Calculated properties

Mg6SiSnGe (Imm2) | PBE | energy of formation -0.19 eV per atom
ZrN (I4/mmm), neutral Zr vacancy, under +3% of biaxial strain in the (001) plane, 32-atom cell, Zr-rich | PET-OMAD-S (machine-learned potential) | defect formation energy 3.79 eV
CaAlAs (P3m1), neutral As vacancy, 27-atom cell | vdW-DF-cx | density of states within about 0.4 eV of the Fermi level 0.223 states/eV per atom
wurtzite MgTe (P63mc) | PW91 | energy of formation -0.91 eV per atom [experiment: formation enthalpy = -208 kJ/mol (powder, tabulated experimental enthalpy)]
tetragonal Ni2TlS2 (No. 139), (1 0 1) facet, t_film = 7.1 Å | PBEsol | density of states within about 0.2 eV of the Fermi level 0.931 states/eV per atom
Lu3GaO6 (R-3), neutral Ga vacancy (site 2 of 2), 40-atom cell | PBE | net spin moment of the cell 3 μB | largest spin moment on one atom 0.221 μB
orthorhombic LaYO2I2 (No. 74), ultrathin sheet, 2 ML | PBE+D3(BJ) | ionization potential 6.34 eV
tetragonal Mn2CoNi (No. 123) | BLYP (remark: doubtful: it includes the strain energy of another functional's geometry) | energy of formation -0.03 eV per atom
orthorhombic In5AlAs4P2 (No. 25), point defect Zn_In (site 2 of 3), site fraction 1/10 | r2SCAN | lattice constant a 4.162 Å | lattice constant b 12.55 Å | lattice constant c 5.959 Å | mean distance from the doped site to its 4 nearest neighbours 2.446 Å | change in volume per atom -2.091 %
Ga3Al2P2As3 (Imm2), Fe substituting for Ga (site 2 of 2), 6.67% Fe | PBE (remark: doubtful: the moment doesn't fit the electron count, so bands are partly filled on this k-mesh) | net spin moment of the cell 4.5 μB | largest spin moment on one atom 3.196 μB
hexagonal NaNbO2 (No. 194), (11-20) facet, t_film = 6.0 Å | PBE | surface energy 1.69 J/m²
tetragonal In3AlP4 (No. 111), point defect Cd_Al, biaxial ε_∥ = -2.4% on (001), doping level 1/4 | PBEsol | calculated widest gap near the Fermi level 1.053 eV | calculated gap between filled and empty levels 0.000 eV [experiment: In3AlP4 (alloy, P63mc): band gap = 2.05 eV (nanostructure, 300 K, cathodoluminescence)]
tetragonal perovskite PTO, point defect In_Pb, site fraction 1/6 | PBEsol | substitution energy 1.08 eV
Ru2GeSi (P21) | PET-OMat-S (machine-learned potential) | bulk modulus 179 GPa
B2 IrAl (No. 221), point defect V_Ir (q = 0), 32-site supercell, μ_Al at the Al-rich limit | PBEsol | defect formation energy -0.58 eV
alpha-germanium nitride, point defect H_i (q = 0), 28-site supercell, μ_N at the N-rich limit | PBEsol | defect formation energy 1.39 eV
monoclinic In2AlN3 (No. 8), point defect V_N (q = 0) (site 3 of 6), 24-atom cell, chemical potentials of the pure elements | r²SCAN+D4 (remark: doubtful: it includes the strain energy of another functional's geometry) | defect formation energy 3.49 eV
trigonal HfSeTe (No. 156), point defect Se_Te (q = 0), 27-atom host supercell | rev-vdW-DF2 | density of states within about 0.4 eV of the Fermi level 0.214 states/eV per atom
tetragonal lithium manganese arsenate (LiMnAsO4) (No. 82), (1 0 0) facet, t_film = 10.0 Å | PBE | mean distance to the nearest neighbour 1.789 Å | distance between the film's outermost nuclei 9.481 Å | shortest distance between two atoms 1.676 Å
K3NaS2O8 (P-3m1), Rb substituting for K (20-fold site), 1 in 9 | PBEsol | substitution energy 0.13 eV
Cs3OCl (Pnma), (010) surface, 6.7 Å film | PBE | surface energy 0.13 J/m²
monoclinic CoGe (C2/m), (100) surface, 11.6 Å film | PBE | mean distance to the nearest neighbour 2.373 Å | distance between the film's outermost nuclei 10.21 Å | shortest distance between two atoms 2.307 Å
cubic indium nitride (InN) (No. 216), (1 1 0) facet, t_film = 7.1 Å | PBE | ionization potential 5.26 eV
rock-salt magnesium sulfide (No. 225), (0 0 1) facet, t_film = 10.4 Å | PBEsol | ionization potential 5.58 eV
rhombohedral manganese thiogallate (MnGa2S4) (No. 160), ultrathin sheet, 1-layer | PBE+D3(BJ) | net moment 0.60 μB per atom
trigonal CdZnTe2 (No. 156) | HSE06 | calculated smallest direct gap 1.500 eV
ZnCl2 (P42/nmc), sheet, 1 layer | PBE+D3(BJ) | ionization potential 7.74 eV
hexagonal NbWTe4 (No. 187), point defect Nb_Te (q = 0) (next to 3 W), 24-atom host supercell | rev-vdW-DF2 | mean outward shift of the defect site's first shell of neighbours -0.179 Å | largest shift of a host atom 0.183 Å
rhombohedral YInAl2N4 (No. 160), (11-20) facet, t_film = 6.3 Å | PBEsol | surface energy 1.71 J/m²
monoclinic GeSi9 (No. 8), point defect V_Si (q = 0) (site 9 of 9), 30-site supercell, μ_Si at the Si-rich limit | PBEsol | defect formation energy 3.15 eV
monoclinic HfTa3WC5 (No. 8), point defect V_C (q = 0) (site 3 of 5), 30-atom cell, chemical potentials of the pure elements | PBE | defect formation energy 0.40 eV
tetragonal RuIrO4 (No. 113) | MACE-MPA-0 (machine-learned potential) | volume 11.0 Å³ per atom